First-principles data

Formula  Space group  Theory  Formation energy [eV/atom]  measured
A15 Ti3Ir  -  DFT-PBE  -0.57  -
erbium orthovanadate  I4_1/amd  optB88-vdW  -3.31  -
RhGa3  P4_2/mnm  DFT-PBEsol  -0.43  formation enthalpy = -179 kJ/mol (by direct synthesis calorimetry)
tetragonal CsPb2Br5  I4/mcm  r²SCAN+rVV10  -1.34  -
β-gallium(III) selenide  -  LAK  -0.72  Ga2Se3 (cubic, F-43m): formation enthalpy = -408.8 kJ/mol (298 K)
CsCl-type iron monoaluminide  -  AM05  -0.33  formation enthalpy = -50 kJ/mol (thermochemical measurement)
NaB15  Imma  PBE+D3  -0.06  -
Na3MoO4Cl  P4/nmm  DFT-r2SCAN  -2.22  -